First-principles data

In the lab, PbSiO3 (P2/c) shows a volume of 14.79 Å³/atom (diffraction). DFT-PBE predicts that PbSiO3 (Pm-3m) has a mean atomic volume of 11 Å³/atom.

AM05 gives hexagonal Cr$_2$SbTe (P$\bar{6}$m2, no. 187) (biaxial ε$_∥$ = -1.2%, (0001) plane) a mean atomic volume of 19 Å³/atom.